Experiment gives SnSe2 (P-3m1) a smallest direct gap of 1.62 eV (optical measurement). HSEsol gives 1T-stannic selenide [P-3m1, #164] a theoretical minimum direct band gap of 1.486 eV.
In the lab, Ni (Fm-3m) shows a saturation moment per atom of 0.6155 μB. DFT (PBEsol) predicts that nickel has a magnetic moment per atom of 0.6 μB/atom.
r²SCAN+D3(BJ) predicts that Bi4InSbTe9 [P1, #1] has a theoretical widest band gap in the vicinity of the Fermi level of 0.204 eV and a theoretical E_gap (HOMO-LUMO) of 0.204 eV.
DFT (PBEsol) gives the (110) surface of rock-salt SnSe [Fm-3m] (6.3 Å film) a surface energy σ of 0.6 J/m2.
r²SCAN+D3(BJ) predicts that a sheet of Sn2GeSe6 [P-31m] (2 layers) has a cleavage energy Ecl of 0.3 J/m2.
DFT (PBE) gives the Ti-Ta-Ru-Cu compound Ti3Ta3Ru4Cu2 [P-3m1, #164] a density of states N(E) averaged over approximately EF ± 0.4 eV of 0.621 states/eV per atom.
DFT (PBEsol) gives a neutral Pt vacancy in RuPtO4 [Cmmm] (24-atom cell, from the pure elements) a defect formation energy of 2.2 eV.
PET-OMat-S (machine-learned potential) predicts that the (11-20) face of In2NSb [R3m, #160] (5.8-Å-thick slab) has a surface energy σ of 0.3 J/m2.
DFT (PBE) predicts that a neutral Al vacancy (site 1 of 3) in Al6NP5 [P31m, #157] (supercell of 36 atoms) has a theoretical widest band gap in the vicinity of the Fermi level of 1.122 eV and a theoretical E_gap (HOMO-LUMO) of 0.000 eV.
r2SCAN meta-GGA gives MnFePtNi [R3m] (remark: not the ground state) a density of states N(E) averaged over approximately EF ± 0.2 eV of 0.559 states/eV per atom, a mean magnitude of the group velocity on the Fermi surface of 4.614 10⁵ m/s, a spin polarisation of the electronic states near the Fermi level of -42.07 % and a largest local magnetic moment (spin contribution) of 3.557 μB.
r²SCAN+rVV10 gives a sheet of Al2TeSe [R3m] (1 layer) (remark: doubtful) an ionization energy of 5.4 eV.
optB88-vdW gives rock-salt aluminium arsenide a density of states N(E) averaged over approximately EF ± 0.4 eV of 0.374 states/eV per atom.
DFT (PBE) gives the (110) face of Ir-Pt-Al compound IrPtAl2 [P4/mmm, #123] (6.1-Å-thick slab) a theoretical band gap of 0.0 eV.
DFT (PBE) predicts that the (100) face of BaSrCuO3 (barium strontium copper oxide) [Pmmn, #59] (3.7-Å-thick slab) (remark: doubtful) has a magnetic moment per atom of 0.0 μB/atom.
PET-OMat-S (machine-learned potential) gives the (10-11) face of ilmenite-type nickel titanium oxide (8.4-Å-thick slab) a surface energy σ of 1.3 J/m2.
Measurements on Bi (phase not stated) find a mean surface energy of 0.501 J/m² (509 to 518 K). PET-MAD-S 1.6 (machine-learned potential) gives the (11-20) surface of rhombohedral Bi [R-3m] (4.6 Å film) a surface energy σ of 0.2 J/m2.
PW91 predicts that the (110) surface of Au [Im-3m] (11.5 Å film) has a density of states N(E) averaged over approximately EF ± 0.2 eV of 0.306 states/eV per atom.
PET-MAD-S 1.6 (machine-learned potential) predicts that a neutral B vacancy (site 2 of 2) in TiNbB2 (titanium niobium boride) [Amm2, #38] (pure-element reservoirs, 28-atom supercell) has a defect formation energy of 3.2 eV.
PET-OMat-S (machine-learned potential) gives the (001) face of tetragonal lanthanum carbide [I4/mmm, #139] (13.1-Å-thick slab) a surface energy σ of 0.9 J/m2.
rSCAN predicts that the (11-20) face of gamma-molybdenum monocarbide [P-6m2, #187] (10.2-Å-thick slab) has a density of states N(E) averaged over approximately EF ± 0.2 eV of 0.413 states/eV per atom.
DFT (PBEsol) predicts that Ga incorporated on the Si sublattice in B2Mo5Si [Fmmm, #69] (1-in-4 replacement) has a density of states N(E) averaged over approximately EF ± 0.4 eV of 0.606 states/eV per atom.
DFT (PBE) gives a 2D form of AgP2Se6V [C2, #5] (1 layer thick) a magnetic moment per atom of 0.2 μB/atom.
PET-OMAD-S+D3(BJ) (machine-learned potential) predicts that Cl incorporated on the S sublattice in gallium monosulfide [R-3m, #166] (+2.4% biaxial strain in the (0001) plane, 1/32 doping) has a ΔE_sub of 0.4 eV.
r2SCAN meta-GGA gives a 2D form of hafnium(IV) telluride [P-3m1, #164] (N = 2 layers) a density of states N(E) averaged over approximately EF ± 0.2 eV of 0.213 states/eV per atom.